mullite-type Bi2Ga4O9 by DFT (LDA) => G_iso 55.6 GPa, effective isotropic Young modulus Y 141 GPa, Poisson's ratio of a randomly oriented polycrystal 0.273, C11 134 GPa, C12 78.5 GPa, C13 63.0 GPa
CuSe3Br (space group Pmna) by r2SCAN+rVV10 => G_iso 13.6 GPa, effective isotropic Young modulus Y 34.6 GPa, Poisson's ratio of a randomly oriented polycrystal 0.270, C11 80.5 GPa, C12 13.6 GPa, C13 24.8 GPa
beta-PbF2 by SCAN => G_iso 25.2 GPa, effective isotropic Young modulus Y 68.5 GPa, Poisson's ratio of a randomly oriented polycrystal 0.359, C11 117 GPa, C12 63.2 GPa, C13 63.2 GPa [measured: shear modulus 22.7 GPa (β), Young's modulus 60.6 GPa (β), Poisson's ratio 0.33 (β), C11 88.8 GPa (fluorite, single crystal), C12 47.2 GPa (fluorite, single crystal)]
Mg10Si3O14(OH)4 (space group Pnn2) by vdW-DF2 => G_iso 85.5 GPa, effective isotropic Young modulus Y 211 GPa, Poisson's ratio of a randomly oriented polycrystal 0.234, C11 244 GPa, C12 55.5 GPa, C13 86.2 GPa [measured: Mg10Si3O14(OH)4 (superhydrous B, Pnnm): shear modulus 96.99 GPa (Hill average of single-crystal elastic constants), Poisson's ratio 0.24 (Hill average of single-crystal elastic constants)]
K (space group Im-3m) by revPBE => G_iso 1.13 GPa, effective isotropic Young modulus Y 3.03 GPa, Poisson's ratio of a randomly oriented polycrystal 0.339, C11 3.6 GPa, C12 2.9 GPa, C13 2.9 GPa [measured: shear modulus 1.3 GPa (bcc), Young's modulus 3.4 GPa, Poisson's ratio 0.35 (bcc, 298 K, annealed), C11 4.16 GPa (6 K), C12 3.1 GPa (cubic, single crystal, 298 K, adiabatic)]
smithsonite (ZnCO3) (space group R-3c) by B3LYP => G_iso 50.4 GPa, effective isotropic Young modulus Y 133 GPa, Poisson's ratio of a randomly oriented polycrystal 0.316, C11 236 GPa, C12 111 GPa, C13 70.4 GPa
zinc-blende InAs by BEEF-vdW => G_iso 24.3 GPa, effective isotropic Young modulus Y 61.7 GPa, Poisson's ratio of a randomly oriented polycrystal 0.272, C11 66.4 GPa, C12 34.4 GPa, C13 34.4 GPa [measured: shear modulus 28 GPa, Young's modulus 74 GPa, Poisson's ratio 0.3, C11 83.3 GPa (single crystal, 300 K), C12 45.3 GPa (cubic ZnS structure)]
PbHfO3 (space group Pbam) by DFT-r2SCAN => G_iso 78.9 GPa, effective isotropic Young modulus Y 198 GPa, Poisson's ratio of a randomly oriented polycrystal 0.255, C11 201 GPa, C12 87.5 GPa, C13 64.2 GPa
hedenbergite (CaFeSi2O6) by r2SCAN+rVV10 => G_iso 58.9 GPa, effective isotropic Young modulus Y 153 GPa, Poisson's ratio of a randomly oriented polycrystal 0.297, C11 228 GPa, C12 97.8 GPa, C13 74.9 GPa [measured: shear modulus 61 GPa (hedenbergite)]
blue gold (AuIn2) by optB86b-vdW => G_iso 18.4 GPa, effective isotropic Young modulus Y 50.1 GPa, Poisson's ratio of a randomly oriented polycrystal 0.363, C11 83.6 GPa, C12 49.4 GPa, C13 49.4 GPa
reedmergnerite (NaSi3BO8) by HSE06+D3 => G_iso 52.0 GPa, effective isotropic Young modulus Y 128 GPa, Poisson's ratio of a randomly oriented polycrystal 0.232, C11 235 GPa, C12 13.9 GPa, C13 53.0 GPa
Na3Li(SO4)2·6H2O (space group R3c) by rev-vdW-DF2 => G_iso 16.2 GPa, effective isotropic Young modulus Y 41.8 GPa, Poisson's ratio of a randomly oriented polycrystal 0.289, C11 57.1 GPa, C12 22.9 GPa, C13 20.1 GPa
A15 V3Si by r2SCAN+D3 => G_iso 91.2 GPa, effective isotropic Young modulus Y 240 GPa, Poisson's ratio of a randomly oriented polycrystal 0.314, C11 351 GPa, C12 146 GPa, C13 146 GPa [measured: Young's modulus 213 GPa (ultrasonic), Poisson's ratio 0.298, C11 287.3 GPa (A15, single crystal, 298 K), C12 151 GPa (A15, single crystal, 77 K)]
half-Heusler TiNiSn (space group F-43m) by HSEsol => G_iso 81.8 GPa, effective isotropic Young modulus Y 208 GPa, Poisson's ratio of a randomly oriented polycrystal 0.271, C11 266 GPa, C12 94.4 GPa, C13 94.4 GPa [measured: shear modulus 67.5 GPa (half-Heusler, isotropic polycrystal, printed as c44, RUS), Young's modulus 171.6 GPa, Poisson's ratio 0.271 (half-Heusler, polycrystal, hot-pressed)]
YAB (YAl3(BO3)4) (space group R32) by B3LYP => G_iso 90.9 GPa, effective isotropic Young modulus Y 236 GPa, Poisson's ratio of a randomly oriented polycrystal 0.299, C11 404 GPa, C12 202 GPa, C13 90.5 GPa [measured: C11 404.7 GPa (295 K, ultrasonic pulse-echo), C12 211.4 GPa (295 K, ultrasonic pulse-echo), C13 97.5 GPa (295 K, ultrasonic pulse-echo)]
inverse spinel MgFe2O4 (space group Imma) by DFT-PBEsol => G_iso 69.6 GPa, effective isotropic Young modulus Y 183 GPa, Poisson's ratio of a randomly oriented polycrystal 0.311 [measured: MgFe2O4 (alloy, Fd-3m): shear modulus 80.1 GPa (ultrasonics at 300 MPa)]